| crystal | symmetry | functional | result | expt. |
|---|---|---|---|---|
| beta-potassium bismuth disulfide | - | DFT-PBE | mean atomic volume 28.1 A^3/atom | volume 27.18 Å³/atom (293 K, diffraction) |
| dolomite CaMgC2O6 | R-3 | DFT-PBEsol | lattice parameter a 4.818 angstrom; lattice constant c 15.85 angstrom; mass density 2.882 g/cm³; average nearest-neighbor distance ⟨dNN⟩ 1.480 angstrom; minimum first-shell coordination distance d_min of Mg 2.081 angstrom; largest Mg–ligand distance in the first coordination shell 2.081 angstrom | a = 4.808, c = 16.01 Å (dolomite), density 2.87 g/cm³ (dolomite, from specific gravity) |
| tetragonal CuNiCoMo | I-4m2, #119 | PET-OMat-S (machine-learned potential) | bulk modulus B 213 GPa | - |
| rhombohedral Ca2PI | R-3m, #166 | DFT-PBEsol | G_Hill 23.16 GPa; Hill Young's modulus EH 57.42 GPa; C11 76.16 GPa; C12 21.35 GPa; C13 20.48 GPa | - |